compound & space group & system & experiment & theory & calculated band gap [eV] \\
\hline
TiO2 & P3221 & - & TiO2 (phase not stated): band gap 3.0 eV (bulk) & HSE03 & 4.62 \\
Al1 Ba4 Sc1 Se10 Y2 & Cm & - & - & DFT-r2SCAN & 1.94 \\
ordered In$_{0.5}$Al$_{0.5}$Sb & P3m1 & +1.2% biaxial strain in the (0001) plane & - & DFT-HSE06 & 0.68 \\
Ta2O5 & Cmmm & +2.4% biaxial strain in the (010) plane & unstrained Ta2O5 (phase not stated): band gap 4.0 eV (approximate) & DFT (LDA) & 1.90 \\
Ag3Al5 & Amm2 & +2.25% uniaxial strain along [001] & - & DFT (LDA) & 0.00 \\
In$_3$GaAlSb$_5$ & Cm & -1.5% biaxial strain in the (100) plane & - & DFT (LDA) & 0.00 \\
GeBi4Te7 & P-3m1 & - & band gap 0.17 eV (layered, alternating Bi2Te3 quintuple and GeBi2Te4 septuple layers, PbBi4Te7 type, single crystal, 23 K, ARPES) & HSE06@PBE & 0.66 \\
hafnium diselenide & I4$_1$/amd & - & HfSe2 (1T): band gap 1.1 eV (indirect) & HSE06@PBE & 1.02 \\
CuTaCo$_2$ & P4/mmm & - & - & DFT-PBE & 0.00 \\
ordered Ge$_{0.2}$Si$_{0.8}$C & R3m & - & - & GFN1-xTB (tight binding) & 2.00 \\
ZrPtS4 & P2/m & +1% uniaxial strain along [001] & - & PBE0@PBE & 1.77 \\
ordered NiGe$_{0.25}$Si$_{0.75}$ & Pm & +0.8% uniaxial strain along [001] & - & DFT-PBE & 0.00 \\
ordered Sn$_{0.5}$Si$_{0.5}$O$_2$ & Fmmm & - & - & HSE06@PBE & 4.27 \\
ordered Ga$_{0.375}$Al$_{0.625}$N & Cm & - & - & HSE06@PBE & 4.59 \\
PbCdSSe & Pmm2 & on the lattice of PbZnSSe & - & DFT-HSE06 & 1.07 \\
SnHgTeSe & - & two-dimensional (2D) nanosheet, +1.5% uniaxial strain in its plane, at right angles to a shortest lattice vector & - & DFT-PBE & 0.00 \\